Calculated properties

PtCu2 [I4/mmm] by MACE-MPA-0 (machine-learned potential) (remark: doubtful: it relaxed to a cell whose proportions differ from the given one's by over 8%) -> lowest q = 0 optical phonon frequency ν_opt (minus sign if imaginary) 121.4 cm^-1
W₂Mo₂S₇Te [P3m1], +1.5% isotropic strain within the (0001) plane by GFN1-xTB (tight binding) -> strain energy 5.043 meV per atom, average in-plane stress (σxx + σyy)/2 (tensile > 0) 3.019 GPa
3R-silver aluminate, ε = -3.6% along [0001], all other strain components zero by GLLB-SC -> computed bandgap 3.13 eV [lab value: unstrained AgAlO2 (3-layer polytype, R-3m): band gap = 3.2 eV (powder, diffuse reflectance)]
Ru₂NiCu [Cm] by PBEsol -> density of states within about 0.2 eV of the Fermi energy 1.120 states/eV per atom, ⟨vF⟩ 2.468 10⁵ m/s
NaV₂TiF₁₁ [C2/m] by PBE+U -> E_f -3.31 eV/atom
MnFeNiO4 [Imma], at 2.5 GPa by PBEsol -> net spin moment 0.14 Bohr magnetons per atom
Mg₂SnGeO₆ [R3] by PBE -> CBM effective mass 0.31 m_e
SnSi3C4 [P-43m], -1% uniaxial strain along [111] by PBEsol -> computed bandgap 1.65 eV
defect chalcopyrite mercury gallium selenide, ε_[001] = -1.5%, uniaxial by PBEsol -> average transverse strain 0.613 %
GeSiO₄ [Cmmm], +2% isotropic strain within the (001) plane by PBEsol -> volume 8.9 Å³ per atom
Cd₈S₄Se₃Te [P3m1] by MACE-MPA-0 (machine-learned potential) -> shear modulus (VRH average) 13.51 GPa, modulus of elasticity (Hill average) 36.69 GPa, C11 61.32 GPa, C12 36.78 GPa, C13 29.16 GPa, C33 73.00 GPa
InAlP2 [R3m], -1.2% uniaxial strain along [11-20] by r²SCAN+rVV10 -> CBM effective mass 0.36 m_e
InGaAsSb [R3m], +1.2% isotropic strain within the (0001) plane by PBE -> density of states within about 0.2 eV of the Fermi energy 0.112 states/eV per atom, strain energy 2.247 meV per atom, average in-plane stress (σxx + σyy)/2 (tensile > 0) 1.001 GPa
Sn₇Ge₂Si₇ [P3m1] by PET-MAD-S 1.6 (machine-learned potential) -> shear modulus (VRH average) 28.44 GPa, modulus of elasticity (Hill average) 73.31 GPa, C11 96.06 GPa, C12 36.24 GPa, C13 34.71 GPa, C33 118.9 GPa
Zr₂MoRh₃ [R3̄m] by PBE -> E_f -0.54 eV/atom
HfZr₂TiS₈ [P4̄m2] by PBE -> CBM effective mass 0.18 m_e